Simulation summary

| formula | symmetry | case | theory | remark | ionization potential [eV] | measured |
|---|---|---|---|---|---|---|
| Cu$_{4}$TiS$_{4}$ | I$\bar{4}$2m | (001) face, 20.9 Å thick film | DFT-PBEsol | - | 5.63 | - |
| vacancy-ordered double perovskite Cs2SnCl6 | Fm-3m | (111) surface, 12.4 Å film | DFT (LDA) | - | 6.87 | - |
| Al$_{2}$InGaSe$_{4}$ | - | two-dimensional structure | PBE+D3(BJ) | doubtful | 5.92 | - |
| Mg$_{3}$O$_{2}$Se | P$\bar{3}$m1 | (11$\bar{2}$0) face, 9.9 Å thick film | HSEsol | - | 4.36 | - |
| Pb3SSeTe (010) | Imm2 | 12.6 Å slab | HSE06@PBE | - | 4.86 | - |
| MgSiO$_{3}$ | C2/m | (001) face, 22.2 Å thick film | PBE+D3(BJ) | - | 6.13 | - |
| CaMg$_{2}$I$_{6}$ | C2/m | two-dimensional structure, 2 layers thick | DFT (LDA) | - | 6.80 | - |
| In$_{2}$Te$_{5}$ | I4/m | (100) face, 12.0 Å thick film | DFT-PBE | - | 5.36 | - |
| Au2O3 | Fdd2 | (010) surface, 6.5 Å film | PW91 | - | 6.52 | - |
| Zr$_{2}$N$_{2}$ClBr | R3m | two-dimensional structure, 3 layers thick | DFT-r2SCAN | doubtful | 6.85 | - |
| HfTiO4 | - | (100) film, about 12 Å thick (on the ordered crystal's own axes) | DFT-r2SCAN | - | 7.53 | - |
| Cs$_{2}$O | R$\bar{3}$m | (11$\bar{2}$0) face, 6.4 Å thick film | HSE06@PBE | - | 3.30 | - |
| RbInBr$_{4}$ | P2$_{1}$/c | (010) face, 3.6 Å thick film | DFT-PBEsol | - | 6.32 | - |
| GaP | - | (110) face, 9.7 Å thick film | DFT-PBE | - | 5.34 | ionisation energy 6.01 eV ((110) face) |
| h-ScN | P63/mmc | (11-20) surface, 9.2 Å film | DFT (LDA) | - | 3.05 | - |
| Ba$_{2}$OS | P3m1 | (11$\bar{2}$0) face, 9.2 Å thick film | revTPSS | - | 3.88 | - |
| Sb$_{2}$Se$_{3}$ | Pnma | two-dimensional structure, 2 layers thick | DFT (LDA) | - | 5.20 | Sb2Se3 (orthorhombic, Pbnm setting, Pnma): ionisation energy 5.13 eV ((100) face, XPS valence band edge and secondary electron cut-off) |
| CuPt-ordered Ga$_{2}$PAs | R3m | (11$\bar{2}$0) face, 8.0 Å thick film | PBE+D3(BJ) | - | 5.18 | - |
| KNaH2 | P4/mmm | (110) surface, 7.7 Å film | DFT (LDA) | - | 3.88 | - |
| Cs$_{2}$S$_{3}$ | Cmc2$_{1}$ | (100) face, 7.8 Å thick film | vdW-DF-C09 | - | 3.78 | - |
| B1 AlN | - | (001) face, 10.1 Å thick film | DFT-r2SCAN | - | 4.93 | AlN (P63mc): ionisation energy 9.5 eV (air-exposed epitaxial film, unchanged after sputter and anneal, synchrotron ARUPS) |
| InAlN$_{2}$ | P3m1 | (11$\bar{2}$0) face, 6.6 Å thick film | DFT-PBEsol | - | 5.50 | - |
| TiSnO4 | I-4m2 | (100) surface, 7.8 Å film | AM05 | - | 7.01 | - |
| PbF2 | Fm-3m | (111) surface, 13.8 Å film | DFT-HSE06 | - | 7.63 | - |
| GeSb$_{2}$Se$_{2}$Te$_{2}$ | R3m | two-dimensional structure, 1 layer thick | rev-vdW-DF2 | doubtful | 4.59 | - |
| B2NP | R3m | (11-20) surface, 5.8 Å film | HSEsol | - | 5.94 | - |
| rock-salt PbTe | Fm-3m | (001) surface, 6.4 Å film | HSE06@PBE | - | 4.60 | PbTe (Fm-3m): ionisation energy 5 eV (sum of gap and electron affinity) |
| InGaPAs | R3m | (11$\bar{2}$0) face, 6.1 Å thick film | PW91 | - | 5.03 | - |
| Sr$_{2}$MgH$_{6}$ | - | (10$\bar{1}$0)-cut slab, slab thickness of about 9 Å, indexed in the ordered cell, H atoms nearest the surface replaced with Cl | DFT-PBEsol | - | 3.96 | - |
| GeSiN$_{2}$O | Cc | (010) face, 8.5 Å thick film | PBE0@PBE | - | 7.85 | - |
| SnSiO$_{4}$ | P$\bar{4}$2$_{1}$m | (100) face, 6.8 Å thick film | DFT-PBE | - | 7.66 | - |
| InGaO3 | R-3 | (0001) surface, 18.8 Å film | DFT-PBE | - | 6.17 | - |